Simulation summary

Ag₂CaS₂ (space group P-3m1, #164), at 10 GPa by HSE06 hybrid DFT → strong-absorption onset (α = 10 μm⁻¹) 3.996 eV, optical reflectance for 589 nm light 20.48 %, index of refraction n for 589 nm light 2.653, imaginary refractive index (589 nm) 0.023, index of refraction n for 193 nm light 2.597, imaginary refractive index (193 nm) 1.562
2H-WTe₂, -1.5% uniaxial strain along [11-20] by rev-vdW-DF2 → optical reflectance for 589 nm light 46.82 %, index of refraction n for 589 nm light 4.718, imaginary refractive index (589 nm) 1.671, index of refraction n for 193 nm light 1.640, imaginary refractive index (193 nm) 2.055
SnPt3S8 (space group C2/m) by r2SCAN+rVV10 → volume 20 A^3/atom
GeBi2Te4 (space group R-3m), -1.2% uniaxial strain along [11-20] by GFN1-xTB (tight binding) → volume 28 A^3/atom [measured: unstrained GeBi2Te4 (R-3m): volume 29.61 Å³/atom (diffraction)]
Cd₃MgS₂Se₂ (space group Fmm2, #42) by DFT (PBEsol) → me* 0.13 mₑ
Rh4Zn3Sb (space group I4/mmm) by PET-MAD-S 1.6 (machine-learned potential) → Voigt–Reuss–Hill shear modulus 74.90 GPa, E_VRH 195.8 GPa, elastic modulus C11 278.2 GPa, elastic modulus C12 101.4 GPa, elastic modulus C13 127.3 GPa, elastic modulus C33 255.0 GPa
In₈Cu₂AuNi (space group I4/mmm, #139) by PET-OMat-S (machine-learned potential) (remark: without LO-TO splitting) → highest phonon wavenumber at q = 0 (without LO–TO splitting) 172 1/cm
ZnCu₂CdSc₄ (space group R-3m, #166) by HSE06 hybrid DFT → near-Fermi-level density of states (DOS, window half-width ≈ 0.2 eV) 0.569 states/eV per atom
MnNi3Pd (space group I4mm) by HSE06 hybrid DFT → calculated VBM–CBM gap 0.0 eV
ordered In₀.₂Sc₀.₈N (space group I4/m, #87) by PBE0 → calculated VBM–CBM gap 2.7 eV
Ta₂Sr₂O₇ (space group Cmc2₁, #36), +0.75% uniaxial strain along [010] by r2SCAN meta-GGA → me* 0.73 mₑ
Ga₃CoSc₃Ge₂ (space group P-62m, #189) by r2SCAN meta-GGA → enthalpy of formation -0.7 eV per atom
SnZnSe (space group R3m, #160) by DFT-LDA (remark: doubtful: it includes the strain energy of another functional's geometry) → enthalpy of formation 0.3 eV per atom
CuCr5Se8 (space group F-43m), -2.4% biaxial strain in the (001) plane by MACE-MPA-0 (machine-learned potential) → volume 21 A^3/atom
Al₂Cu₄Y (space group I4/mmm, #139) by rSCAN → near-Fermi-level density of states (DOS, window half-width ≈ 0.2 eV) 0.359 states/eV per atom
GaPtTiLi (space group P4/nmm, #129) by PET-OMAD-S (machine-learned potential) → volume 15 A^3/atom
Re₃Si (space group Fm-3m, #225) by SevenNet-l3i5 (machine-learned potential) → vL (polycrystal) 4.495 km/s, polycrystalline shear wave velocity 1.817 km/s, Debye temperature derived from elastic moduli 252.8 K
W3Ru4Ti (space group I4/mmm) by HISS → near-Fermi-level density of states (DOS, window half-width ≈ 0.2 eV) 0.278 states/eV per atom, Voigt–Reuss–Hill shear modulus 145.1 GPa, E_VRH 378.8 GPa, elastic modulus C11 496.0 GPa, elastic modulus C12 264.1 GPa, elastic modulus C13 219.3 GPa
Co3Ni5 (space group P4/mmm) by DFT-LDA → near-Fermi-level density of states (DOS, window half-width ≈ 0.2 eV) 1.012 states/eV per atom, spin polarization near EF -69.04 %, largest local spin magnetic moment μ_spin 1.642 Bohr magnetons, μ_orb of the most magnetic element 0.055 Bohr magnetons
Co₂V (space group Immm, #71), on the lattice of VPt2 by BEEF-vdW (remark: doubtful) → near-Fermi-level density of states (DOS, window half-width ≈ 0.2 eV) 1.773 states/eV per atom, avg. Fermi velocity vF 2.093 10⁵ m/s, spin polarization near EF -42.99 %, largest local spin magnetic moment μ_spin 1.578 Bohr magnetons
Cu₅Ag₂Al (space group C2/m, #12), on the lattice of AlNi2Cu5 by DFT (PBEsol) → near-Fermi-level density of states (DOS, window half-width ≈ 0.2 eV) 0.284 states/eV per atom
Sc₂Se (space group P6₃mc, #186) by MS-B86bl → near-Fermi-level density of states (DOS, window half-width ≈ 0.2 eV) 1.096 states/eV per atom
Gd2Sn2O7 (space group Fd-3m), +1.8% shear strain between [110] and [001] by SevenNet-l3i5 (machine-learned potential) → E(ε) − E(0) 1.073 meV atom⁻¹, shear stress 1.420 GPa
BaHSeBr (space group P6₃mc, #186) by HSE06 hybrid DFT (remark: without LO-TO splitting) → highest phonon wavenumber at q = 0 (without LO–TO splitting) 2465 1/cm
ZnSiP₂ (space group Pna2₁, #33) by HSE06 hybrid DFT → calculated smallest valence-to-conduction band gap at the same k-point 2.273 eV, median photon energy of the optical transitions 5.523 eV [measured: ZnSiP2 (chalcopyrite, I-42d): smallest direct gap 2.96 eV (298 K, at Gamma)]
BiScO₃ (space group Cc, #9), at 10 GPa by DFT (PBEsol) → distance from scandium to the furthest atom in its first coordination sphere 2.084 Å, volumetric change -8.034 %
C₁₀H₆As₄S₄ (space group Fmmm, #69) by r2SCAN+D3(BJ) → calculated density 2.330 g cm⁻³, mean nearest-neighbour (NN) spacing 1.409 Å, mean distance between the S site and its first-shell neighbors 1.346 Å
Rb₂Cs₄SbP (space group P-6m2, #187) by PBEsol+D3(BJ) → enthalpy of formation -0.4 eV per atom
Al₃AgNi₂ (space group P3m1, #156) by r2SCAN meta-GGA → calculated VBM–CBM gap 0.0 eV
Li₇Co (space group Fm-3m, #225) by HSE06 hybrid DFT (remark: not the ground state) → magnetic moment 0.2 μ_B/atom
Al₄RuNiCo₂ (space group Pmm2, #25) by r2SCAN meta-GGA → magnetic moment 0.1 μ_B/atom
C₁₀H₈As₃O₆V (space group C2, #5) by rVV10 (remark: without LO-TO splitting) → highest phonon wavenumber at q = 0 (without LO–TO splitting) 3102 1/cm